Within BLYP, YNiBi in F-43m (on the lattice of YPtBi) (remark: without LO-TO splitting) is found to have a highest phonon wavenumber at q = 0 (without LO–TO splitting) of 116 cm^-1.

Fe in I4/mmm, #139 (under uniaxial strain of +1.6% in the [100] direction) was studied in r2SCAN, where its electronic density of states near the Fermi level (within about 0.4 eV) equals 1.144 states/eV per atom, its largest atomic spin magnetic moment equals 2.539 μ_B, its total energy per atom referenced to zero strain equals 3.199 meV/atom and its uniaxial normal stress (compression negative) equals 6.144 GPa. When unstrained Fe (γ (fcc), Fm-3m) is measured, the ordered moment is 0.7 μB (for Fe, approximate, metastable γ-Fe at low temperature).

Within PET-OMat-S (machine-learned potential), BaGa$_{2}$ZrO$_{6}$ in P4/mmm, #123 is found to have a Hill shear modulus of 88.52 GPa, a Young's modulus E in the Hill approximation of 225.2 GPa, a C$_{11}$ of 270.2 GPa, a C$_{12}$ of 138.9 GPa, a C$_{13}$ of 97.75 GPa and a C$_{33}$ of 274.7 GPa.

VMoCo2Si2 in P-4m2 was studied in PBE (remark: doubtful), where its electronic density of states near the Fermi level (within about 0.2 eV) equals 0.962 states/eV per atom.

ScY2AlN4 in P-42m was studied in HSE06, where its calculated minimum vertical band gap equals 1.993 eV.

Within LDA, HfN in P6$_{3}$/mmc, #194 is found to have an electronic density of states near the Fermi level (within about 0.2 eV) of 0.263 states/eV per atom and an average v$_{F}$ of 4.980 10⁵ m/s.

Within SevenNet-l3i5 (machine-learned potential), HfCrN$_{2}$ in P4/mmm, #123 is found to have a wavenumber of the lowest-lying optical phonon at the Brillouin zone centre (negative if imaginary) of -131.5 cm^-1.

L10 PtNi in P4/mmm (at 8 GPa) was studied in AM05, where its electronic density of states near the Fermi level (within about 0.2 eV) equals 1.845 states/eV per atom.

Within PBE+U, CsK2Fe2O4 in Cmcm is found to have a lattice parameter a of 6.401 angstrom, a b-axis length of 9.655 angstrom and a length of lattice vector c of 11.29 angstrom.

Within r2SCAN, In$_{4}$P$_{3}$As in I$\bar{4}$2m, #121 is found to have a formation energy of -0.4 eV atom⁻¹.

ZrHfO$_{4}$ in P2$_{1}$/c, #14 (-2.25% axial strain along [001] at fixed cross-section) was studied in PBE0@PBE, where its calculated minimum vertical band gap equals 6.491 eV.

SnGeO$_{4}$ in Cmmm, #65 (ε$_{biax}$ = +1% in the (001) plane) was studied in CHGNet 0.3.0 (machine-learned potential), where its total energy per atom referenced to zero strain equals 1.820 meV/atom and its mean biaxial stress (tension positive) equals 2.536 GPa.

cubic LaAlO$_{3}$ in Pm$\bar{3}$m, #221 (under biaxial strain of +2% in the (001) plane, other dimensions fixed) was studied in PET-MAD-S 1.6 (machine-learned potential), where its wavenumber of the lowest-lying optical phonon at the Brillouin zone centre (negative if imaginary) equals 118.4 cm^-1.

A two-dimensional crystal of GeNBr was studied in HSE06, where its E$_{vac}$ − E$_{CBM}$ equals 4.6 eV.

Within PET-OMat-S+D3(BJ) (machine-learned potential), NaNdS$_{2}$ in R$\bar{3}$m, #166 (ε$_{biax}$ = +1% in the (0001) plane) is found to have an average volume per atom of 24 A^3/atom.

Within PBEsol+U, spinel CdCr$_{2}$O$_{4}$ in Fd$\bar{3}$m, #227 (AFM stacking of FM (001) layers) is found to have a net spin moment of 0.0 μB/atom.

polar orthorhombic HfO$_{2}$ in Pca2$_{1}$, #29 was studied in SCAN, where its average electron effective mass equals 1.97 mₑ.

Within PBE, antiperovskite Ni$_{3}$InN is found to have a formation energy of -0.1 eV atom⁻¹.

HfTi$_{2}$W$_{3}$N$_{6}$ in P3m1, #156 (ε$_{biax}$ = +2% in the (0001) plane) was studied in r2SCAN, where its average volume per atom equals 11 A^3/atom.

Mo$_{5}$B$_{6}$ in Cmmm, #65 (ε$_{biax}$ = -3% in the (001) plane) was studied in PBEsol, where its average volume per atom equals 9 A^3/atom.

Within PBEsol, LiCuIn$_{2}$Se$_{4}$ in I$\bar{4}$, #82 (ε$_{biax}$ = -1% in the (001) plane) is found to have a calculated band-gap energy of 0.4 eV. Measurements on unstrained LiCuIn2Se4 (alloy, I-42d) find a band gap of 1.5 eV.

GdRhGa in Pnma was studied in PBE+U, where its formation energy equals -0.8 eV atom⁻¹.

Al$_{2}$AsSb in P$\bar{4}$m2, #115 (under uniaxial strain of -2% in the [110] direction) was studied in PET-MAD-S 1.6 (machine-learned potential) (remark: without LO-TO splitting), where its highest phonon wavenumber at q = 0 (without LO–TO splitting) equals 360 cm^-1.

SnO2 in P42/nmc was studied in MACE-MPA-0 (machine-learned potential), where its average volume per atom equals 12 A^3/atom. In experiments on SnO2 (P42/mnm), the volume is 11.91 Å³/atom (diffraction).